DFT results

When Rb2Te (phase not stated) is measured, the band gap is 3.3 eV.
Task: estimate the DFT-PBE result for antifluorite Rb$_2$Te.
Answer: calculated band gap 1.88 eV

When unstrained SiC (cubic 3C zincblende, F-43m) is measured, the band gap is 2.4 eV.
Task: estimate the GW (G₀W₀@PBE) result for 3C-SiC (biaxially strained by +0.5% in the (001) plane).
Answer: calculated band gap 2.13 eV

Experiment gives ZnO (F-43m) a band gap of 3.27 eV (zinc blende).
Q: What does HSE06@PBE give for zinc blende ZnO?
A: The calculated band gap is 2.46 eV.

Q: What does DFT-PBEsol give for cubic Ir$_2$B (space group Fm$\bar{3}$m)?
A: The calculated band gap is 0.00 eV.